First-principles data

We ran DFT-HSE06 on FeLiO₆Cl (P312) (remark: without LO-TO splitting) and found that its maximum zone-center phonon frequency (no LO-TO splitting) is 847 cm^-1. When MgZn3TeS2Se (Amm2) is calculated with DFT (LDA), the CBM effective mass is 0.12 m_0. We ran DFT-HSE06 on beta-Ni₄Mo (+3% biaxial strain in the (001) plane) and found that its calculated electronic band gap is 0.00 eV. Measurements on unstrained Ni4Mo (I4/m) find a band gap of 0 eV (metallic, no gap). When CdAuLaSb₂ (P3m1) is calculated with PET-MAD-S 1.6 (machine-learned potential) (remark: without LO-TO splitting), the maximum zone-center phonon frequency (no LO-TO splitting) is 145 cm^-1. We ran MACE-MPA-0 (machine-learned potential) on Nb5Mo3 (P4/mmm) and found that its G_Hill is 47.16 GPa, its polycrystalline Young's modulus (Hill) is 131.9 GPa, its second-order elastic constant C11 is 391.2 GPa, its second-order elastic constant C12 is 128.8 GPa, its second-order elastic constant C13 is 131.0 GPa and its second-order elastic constant C33 is 388.9 GPa. When NbCrBa₂S₄O₂ (I4/mmm) is calculated with MS1 (remark: not the ground state), the maximum local spin moment is 2.820 Bohr magnetons. We ran DFT-PBEsol on Ga4AlSb5 (I-4) and found that its second-order elastic constant C13 is 37.86 GPa, its second-order elastic constant C33 is 81.43 GPa, its second-order elastic constant C44 is 39.12 GPa, its ν_VRH is 0.253, its Vickers hardness (empirical model) is 4.669 GPa and its longitudinal sound speed in the polycrystalline material is 4.202 km/s. We ran DFT-PBEsol on FeBe3 (P4/mmm) (remark: not the ground state) and found that its average DOS within approximately ±0.4 eV of the Fermi level is 0.517 states/eV per atom, its highest Γ-point phonon frequency of the simulation cell is 600.4 cm^-1 and its maximum local spin moment is 1.033 Bohr magnetons.